Compound  Symmetry  System  Theory  Remark  Result  experiment
Bi2O2Se  I4/mmm  -  r²SCAN  -  computed Eg 0.82 eV  -
N1 O7 Si4  P1  middle pair  r²SCAN  doubtful: it includes the strain energy of another functional's geometry  defect–defect interaction energy (negative if attractive) -0.026 eV  -
potassium hexafluororhodate(IV)  P3̄m1  V_K× defect, 27 atoms/cell  r²SCAN  -  average displacement of first-nearest-neighbor atoms away from the defect site 0.047 Å; displacement d_max of the most displaced host atom 0.113 Å  -
white tin (elemental tin)  -  (1 1 0)-oriented surface, film thickness 6.3 Å  PBEsol  -  vacuum work function 4.13 eV  Sn (white tin, I41/amd): work function = 4.4 eV
CrMo3C2N2  P-6m2  (11-20) surface, 4.2 Å film  PBE  doubtful  vacuum work function 4.08 eV  -
chromium(III) oxide chloride  -  V_Cl× defect in a sheet, 24 atoms/cell  PBEsol  -  net spin magnetic moment per cell 25 μB; maximum spin magnetic moment on a single atom 2.981 μB  -
HfGeO4  Cmmm  (100) surface, 9.7 Å film  MACE-MPA-0+D3(BJ) (machine-learned potential)  -  surface energy σ 1.11 J/m²  -
S1 Se2 Te1 Ti2  P3m1  Nb_Ti defect (next to 3 Se and 3 Te), on 1 of 8 sublattice sites  rev-vdW-DF2  -  a-axis lattice constant 3.476 Å; c lattice constant 12.89 Å; average distance from the impurity site to the 6 nearest atoms 2.686 Å; atomic volume change ΔΩ/Ω0 -0.118 %  -
Ga3N2As  I-4m2  -  PBE+D3(BJ)  doubtful: it includes the strain energy of another functional's geometry  formation enthalpy -0.20 eV atom⁻¹  -
ε-dititanium nitride  P4₂/mnm  V_N× defect, titanium-rich, 24 atoms/cell  PBE  -  energy of formation 0.25 eV  -
epsilon-elemental iron  -  -  LDA  -  a-axis lattice constant 2.405 Å; c lattice constant 3.804 Å; density 9.729 g/cc; mean distance to the closest neighbouring atom 2.355 Å; shortest interatomic distance 2.355 Å  Fe (α (bcc), Im-3m): density = 7.88 g/cm³ (293 K)
diarsenic tritelluride  C2/m  2D sheet, 3-layer-thick film  PBE+D3(BJ)  -  ionization potential (IP) 4.70 eV  -
K1 La1 O6 Ti2  Amm2  Cl_O defect (site 3 of 3), on 1 of 18 sublattice sites  PBE  doubtful: the moment doesn't fit the electron count, so bands are partly filled on this k-mesh  computed largest spacing between adjacent energy levels near the Fermi level 1.952 eV; computed ε(lowest unoccupied) − ε(highest occupied) 0.000 eV  -
Ga3 Pt2  -  (0001)-oriented film, approximately 10 Å thick, with In on the outermost Ga sites  RPBE  -  near-Fermi-level density of states (DOS, window half-width ≈ 0.2 eV) 0.336 states/eV per atom  -
Cd2 Se1 Te1  R3m  V_Te× defect, -1.2% biaxial strain in the (0001) plane (cubic {111}), 28-atom supercell, referenced to the pure elements  PBE+D3  doubtful: it includes the strain energy of another functional's geometry  energy of formation 2.03 eV  -
Mo1 N2 Zr1(112̄0)  P6̄m2  film thickness 6.0 Å  PBE  -  mean distance to the closest neighbouring atom 2.070 Å; vertical distance between the film's topmost and bottommost nuclei 4.646 Å; shortest interatomic distance 1.990 Å  -
Hg2SeTe  P3m1  (11-20) surface, 4.4 Å film  PBEsol  -  computed Eg (direct) 1.536 eV  -
Mo5 Ta3  Im3̄m  -  MACE-MPA-0 (machine-learned potential)  -  formation enthalpy -0.16 eV atom⁻¹  -
hafnium titanate(1 0 0)  C2/m  film thickness 10.0 Å  MACE-MPA-0 (machine-learned potential)  -  surface energy σ 1.09 J/m²  -
tungsten mononitride  P3m1  Bᵢ× defect, (0001) biaxial strain ε = +1%, 36-atom cell, W-rich limit  PET-OMAD-S (machine-learned potential)  -  energy of formation 3.16 eV  -
ε-Cu3Sn  Pmmn  -  PBEsol  -  a-axis lattice constant 4.260 Å; b-axis lattice constant 5.435 Å; c lattice constant 4.787 Å; density 9.269 g/cc; mean distance to the closest neighbouring atom 2.599 Å; shortest interatomic distance 2.567 Å  a = 4.32, b = 5.49, c = 4.74 Å (diffraction, on the paper's own axes), density = 8.9 g/cm³ (orthorhombic Cu3Ti type)
SrAl2Si2  -  (11-20) film, about 8 Å thick (on the ordered crystal's own axes)  PBEsol  -  ionization potential (IP) 3.67 eV  -
Zr2Ti2CN3  R3m  neutral N vacancy (next to 6 Ti), 32-atom cell  PBEsol  -  near-Fermi-level density of states (DOS, window half-width ≈ 0.4 eV) 0.332 states/eV per atom  -
MoReS2Se2  Cm  -  rev-vdW-DF2  -  formation enthalpy -0.57 eV atom⁻¹  -
orthorhombic sodium metatantalate(0 0 1)  Pnma  film thickness 8.3 Å  PBE  -  electron affinity 3.80 eV  -
Ta2NiSe5  Cmcm  -  PBE+D3(BJ)  -  formation enthalpy -0.71 eV atom⁻¹  -
Mo1 Ta1 W1(112̄0)  P3m1  film thickness 6.8 Å  rev-vdW-DF2  -  vacuum work function 5.03 eV  -
Al2 Cu3 Ni3  P4̄m2  Cu_Ni× defect (site 1 of 3), 32 atoms/cell  PBEsol  -  average displacement of first-nearest-neighbor atoms away from the defect site 0.013 Å; displacement d_max of the most displaced host atom 0.042 Å  -
cubic dipotassium hexabromoplatinate(1 1 1)  -  film thickness 12.2 Å  PBE  -  electron affinity 4.90 eV  -
Hf2Ti2CN3  R-3m  (11-20) surface, 6.3 Å film  r²SCAN  -  near-Fermi-level density of states (DOS, window half-width ≈ 0.2 eV) 0.450 states/eV per atom  -
monoclinic Nb₆C₅(1 1 0)  -  film thickness 4.5 Å  PBEsol  -  vacuum work function 2.86 eV  -
Nb1 Se8 Ta1 V2  P1̄  -  r²SCAN  -  magnetic moment 0.33 μB/atom  -